Simulation summary

Formula, Symmetry, System, Method, Result, experiment
cassiterite (tin(IV) oxide), -, +2.25% biaxial (001) strain at constant perpendicular cell length, mBJ, harmonic mean of the directional hole effective masses 1.734 m_e, -
SrCdGe, P-6m2, -, DFT (PBEsol), heat of formation -0.46 eV/atom, -
rock-salt zirconium(IV) carbide, -, -, AM05, "near-Fermi-level density of states (DOS, window half-width ≈ 0.4 eV) 0.166 states/eV per atom", -
Be3 Se4 Zn1, P-43m, -, DFT-LDA, bulk elastic modulus 81 GPa, -
RbLaSe2, R-3m, on the lattice of RbLaS2, LDA (VWN), theoretical smallest direct gap 2.137 eV, -
Ta1 Zn2, Fd-3m, -, DFT (PBEsol), resistivity ρ at 300 K 19.3 μΩ cm, -
O3 Si1 Sn1, R-3, -, DFT (PBE), theoretical Eg 1.78 eV, -
K4ZnAsP, R3m, -, PBE+D3, volume 35.1 Å³/atom, -
K2PtBr4 (potassium bromoplatinite), P4/mmm, "(001) biaxial strain, ε = +1%", DFT (PBEsol), volume 33.6 Å³/atom, -
rock-salt potassium bromide, Fm-3m, -, PBE0@PBE, theoretical smallest direct gap 6.423 eV, band gap = 7.4 eV
CaF2, Fm-3m, +0.5% uniaxial strain along [001], r2SCAN meta-GGA, theoretical smallest direct gap 8.287 eV, unstrained CaF2 (Fm-3m): smallest direct gap = 12.1 eV (far-UV reflectance)
CdCl2 (cadmium dichloride), R-3m, -, r²SCAN+D4, theoretical Eg 4.06 eV, "band gap = 6.4 eV (single crystal, near-normal-incidence reflectance)"
Ag1 Mg1 P1, F-43m, -, PET-OMAD-S (machine-learned potential), elastic stiffness c11 68.61 GPa; elastic stiffness c12 82.06 GPa; elastic stiffness c44 22.33 GPa, -
N2 Sr2 Zn1, I4/mmm, -, WC, volume 18.6 Å³/atom, volume = 19.24 Å³/atom (diffraction)
AlB2-type titanium diboride, P6/mmm, -, PET-OMAD-S (machine-learned potential), volume 8.4 Å³/atom, volume = 8.55 Å³/atom (diffraction)
TiAgCuAl, P4mm, -, DFT-LDA, "near-Fermi-level density of states (DOS, window half-width ≈ 0.2 eV) 0.719 states/eV per atom; Fermi-surface average of vF 3.733 10⁵ m/s", -
Hg1 K2 O2, I4/mmm, -, DFT (PBE), theoretical smallest direct gap 2.161 eV, -
hexagonal Na3P, P63/mmc, -2% biaxial strain in the (0001) plane, DFT (PBEsol), relative change in the (0001) interplanar spacing 0.475 %, -
ordered Sn0.5Ge0.25Si0.25, P-4m2, uniaxially strained by +1% along [001], DFT (PBEsol), elastic stiffness c44 40.54 GPa; E_strain 0.523 meV/atom; Poisson's ratio from the Hill-averaged bulk and shear moduli 0.253; polycrystalline P-wave velocity 4.430 km s⁻¹; transverse acoustic velocity vT in polycrystalline form 2.549 km s⁻¹; Debye temperature from elastic constants 278.2 K, -
RuS2, P42/mnm, -, DFT (PBEsol), volume 16.9 Å³/atom, RuS2 (Pa-3): volume = 14.72 Å³/atom (diffraction)
BeTe (beryllium telluride), F-43m, +3.6% biaxial (110) strain at constant perpendicular cell length, GW (G0W0 from PBE), theoretical Eg 2.73 eV, unstrained BeTe (F-43m): band gap = 2.8 eV
La1 Ru1 Si3, I4mm, -, r2SCAN meta-GGA, volume 18.1 Å³/atom, -
Au1 In1 Pd1 Sn1, P3m1, -, SevenNet-0 (machine-learned potential), volume 22.0 Å³/atom, -
ordered In0.5Al0.5Sb, R3m, -, DFT (PBEsol), heat of formation -0.08 eV/atom, -
alpha-diplatinum silicide, -, uniaxially strained by +0.75% along [100], DFT (PBE), "near-Fermi-level density of states (DOS, window half-width ≈ 0.2 eV) 0.259 states/eV per atom; Fermi-surface average of vF 10.28 10⁵ m/s; E_strain 0.435 meV/atom; longitudinal stress in uniaxial tension (+) or compression (−) 1.148 GPa", -
CaC2-I, I4/mmm, -1.5% uniaxial strain along [110], PET-OMat-S (machine-learned potential), E_strain 1.008 meV/atom; longitudinal stress in uniaxial tension (+) or compression (−) -1.398 GPa, -
Co6 Ti1 W1, P-6m2, -, BLYP, "near-Fermi-level density of states (DOS, window half-width ≈ 0.2 eV) 0.921 states/eV per atom", -
Y2C, R-3m, +1.5% uniaxial strain along [0001], r2SCAN meta-GGA, "near-Fermi-level density of states (DOS, window half-width ≈ 0.2 eV) 0.779 states/eV per atom; Fermi-surface average of vF 2.354 10⁵ m/s; Drude plasma energy ħω_p averaged over directions 2.380 eV; in-plane Drude plasma frequency 2.740 eV; ρ0λ averaged over transport directions 21.18 10⁻¹⁶ Ω m²; resistivity–mean free path product in the basal plane 16.25 10⁻¹⁶ Ω m²", -
w-boron nitride, P63mc, -, non-SCC DFTB (tight binding), theoretical smallest direct gap 8.845 eV, "BN (hexagonal layered, P63/mmc): smallest direct gap = 6.36 eV (film, 300 K, photocurrent excitation spectroscopy)"
Al4 Co1 Ru3, Im-3m, -, DFT (PBEsol), "near-Fermi-level density of states (DOS, window half-width ≈ 0.4 eV) 0.674 states/eV per atom; GH 113.1 GPa; E_VRH 288.0 GPa; highest Γ-point phonon frequency of the simulation cell 389.2 cm⁻¹; alloy formation enthalpy from the Pm-3m parent compounds RuAl and CoAl 4.763 meV/atom; Poisson's ratio from the Hill-averaged bulk and shear moduli 0.274", -
ordered Ga0.5Al0.5As, P3m1, P = 2 GPa, GW (G0W0 from PBE), theoretical Eg 1.65 eV, -
ordered In0.5Ga0.5Sb, P4/mmm, -, r²SCAN+rVV10, bulk elastic modulus 61 GPa, -